Computed values

rhombohedral Lu2ZrN2 [R-3m, no. 166]
functional: r2SCAN+D3(BJ)
mean density of states in a window of roughly ±0.2 eV centred on E_F: 0.439 states/eV per atom

rock salt HfN [Fm-3m, no. 225], [110]–[001] shear strain: +3.6%
functional: LAK
mean density of states in a window of roughly ±0.2 eV centred on E_F: 0.294 states/eV per atom
Fermi-surface average of v_F: 10.99 10⁵ m/s
energy relative to the unstrained structure: 5.454 meV/atom
shear stress: 4.205 GPa

tetragonal Na2Mg2PBi [P4mm, no. 99]
functional: DFT (PBEsol)
E_f: -0.47 eV per atom

tetragonal YZrIr2Al [I-4m2, no. 119], -1.2% uniaxial strain parallel to [001]
functional: r2SCAN+SOC
mean density of states in a window of roughly ±0.2 eV centred on E_F: 0.682 states/eV per atom
energy relative to the unstrained structure: 1.230 meV/atom
uniaxial stress σ (positive in tension): -1.632 GPa

CuBiW2O8 [P1]
functional: DFT (r2SCAN)
mean atomic volume: 13.3 Å3/atom
measured: volume = 13.12 Å³/atom (diffraction)

orthorhombic PtSe2 [Pnnm, no. 58]
functional: MS0
mean atomic volume: 20.6 Å3/atom
measured: PtSe2 (P-3m1): volume = 20.18 Å³/atom (diffraction)

rhombohedral CsNa2BiF6 [R3, no. 146]
functional: PET-MAD-S 1.6 (machine-learned potential)
E_f: -2.85 eV per atom

rhombohedral Sc2ZnSnO6 [R3, no. 146], -1% uniaxial strain parallel to [0001]
functional: hybrid DFT (HSE06)
calculated minimum direct band gap: 4.890 eV

tetragonal Ag2HgGeS4 [I-42m, no. 121], (001) biaxial strain, ε = -2%
functional: mBEEF
calculated minimum direct band gap: 0.797 eV

orthorhombic La2Co2NiPtAs4 [C222, no. 21]
functional: MACE-MPA-0 (machine-learned potential)
mean atomic volume: 17.9 Å3/atom

PdTl2Br6 [Fm-3m]
functional: BLYP
lowest optical-branch frequency at the BZ center (negative for an imaginary mode): -26.80 cm^-1

RbIF [I4/mmm]
functional: PET-MAD-S 1.6 (machine-learned potential)
mean atomic volume: 30.3 Å3/atom

LuGaO3 [R32]
functional: r2SCAN+D3(BJ)-ATM
hole conductivity effective mass (directional harmonic mean): 2.059 m₀

monoclinic BaSe2S [Cc, no. 9]
functional: RPA@r2SCAN
remark: doubtful: it includes the strain energy of another functional's geometry
E_f: -1.12 eV per atom

orthorhombic InSb [Cmcm, no. 63]
functional: AM05
mean density of states in a window of roughly ±0.4 eV centred on E_F: 0.417 states/eV per atom

hexagonal AlPdGa [P-6m2, no. 187]
functional: hybrid DFT (HSE06)
lowest optical-branch frequency at the BZ center (negative for an imaginary mode): 33.68 cm^-1